Computed values

Formula, Space group, Method, Remark, Result, expt.
layered perovskite Li₂O₇SrTa₂, "I4/mmm, #139", GGA-PBEsol, -, density 6.750 g/cm³; mean distance to the nearest neighbour 2.033 Å; lattice constant a 3.947 Å; lattice constant c 18.17 Å; mean distance from Ta to its 6 nearest neighbours 1.984 Å, "a = 3.95, c = 18.2 Å (diffraction)"
ordered HgTe₀.₅Se₀.₅, "P3m1, #156", r²SCAN, doubtful: it includes the strain energy of another functional's geometry, formation energy -0.23 eV/atom, -